* C15 Al2Ca: PW91 average DOS within approximately ±0.2 eV of the Fermi level 0.476 states/eV per atom
* tetragonal Ti2RuCu intermetallic (space group P4mm, #99): PBEsol average DOS within approximately ±0.2 eV of the Fermi level 0.920 states/eV per atom, average band velocity magnitude at EF 2.752 10⁵ m/s, orientationally averaged unscreened plasma frequency 4.084 eV, ab-plane unscreened plasma frequency 3.902 eV, ħω_p,c 4.426 eV, direction-averaged ρλ 9.782 10⁻¹⁶ Ω m²
* hexagonal Au2AgPd intermetallic (space group P-6m2, #187), at the lattice parameters of Au2AgIn: r2SCAN average DOS within approximately ±0.2 eV of the Fermi level 0.393 states/eV per atom, average band velocity magnitude at EF 8.084 10⁵ m/s
* orthorhombic tantalum niobium carbide (Ta2NbC3) (space group Immm, #71), uniaxial strain ∥ [100]: -3.6%, transverse dimensions constant: PBEsol average DOS within approximately ±0.2 eV of the Fermi level 0.301 states/eV per atom, strain energy Es 29.87 meV atom⁻¹, uniaxial stress σ (positive in tension) -25.09 GPa
* monoclinic Ni2Pt2GeSi3 (space group Pm, #6): PBEsol average DOS within approximately ±0.2 eV of the Fermi level 0.339 states/eV per atom
* monoclinic AgInCuSn intermetallic (space group Pm, #6), (001)-plane biaxial strain: +2.4%, cell clamped out of plane: PBEsol average DOS within approximately ±0.2 eV of the Fermi level 0.357 states/eV per atom
* zinc-blende NbN (space group F-43m): LDA average DOS within approximately ±0.2 eV of the Fermi level 0.655 states/eV per atom, average band velocity magnitude at EF 3.901 10⁵ m/s
* cubic NbAlPbLaO6 (space group F-43m, #216): PBE average DOS within approximately ±0.2 eV of the Fermi level 0.544 states/eV per atom
* orthorhombic W3TaSi3Ge (space group Pmm2, #25), biaxial ε∥ = -2.4%, (100) plane: PBE+SOC average DOS within approximately ±0.2 eV of the Fermi level 0.539 states/eV per atom
* RhPtP2F2 (space group P3m1), at 1.5 GPa: r2SCAN+rVV10 average DOS within approximately ±0.2 eV of the Fermi level 0.353 states/eV per atom
* tetragonal hafnium niobium nitride (HfNbN2) (space group P4/mmm, #123): LDA average DOS within approximately ±0.2 eV of the Fermi level 0.441 states/eV per atom, average band velocity magnitude at EF 8.384 10⁵ m/s
* NiW2 (space group Fm-3m), on the lattice of NiCu2: AM05 average DOS within approximately ±0.2 eV of the Fermi level 1.027 states/eV per atom, average band velocity magnitude at EF 4.524 10⁵ m/s, C11 614.1 GPa, C12 489.9 GPa, C44 -71.70 GPa, largest atomic spin magnetic moment 0.000 μB
* monoclinic PdPtGeSi (space group Pm, #6): PBEsol average DOS within approximately ±0.2 eV of the Fermi level 0.277 states/eV per atom
* ZnSe (space group P63/mmc): PBEsol average DOS within approximately ±0.2 eV of the Fermi level 0.056 states/eV per atom, E − EZB 162.4 meV atom⁻¹
* trigonal Al3P2As (space group P-3m1, #164), biaxial ε∥ = +3%, (0001) plane: r2SCAN average DOS within approximately ±0.2 eV of the Fermi level 0.318 states/eV per atom, strain energy Es 18.06 meV atom⁻¹, avg. in-plane stress (+ = tension) 5.393 GPa
* body-centered cubic Na: LDA average DOS within approximately ±0.2 eV of the Fermi level 0.427 states/eV per atom, average band velocity magnitude at EF 11.21 10⁵ m/s, orientationally averaged unscreened plasma frequency 6.298 eV, direction-averaged ρλ 13.16 10⁻¹⁶ Ω m²; vs measured: plasma energy 5.7 eV (by fitting optical data)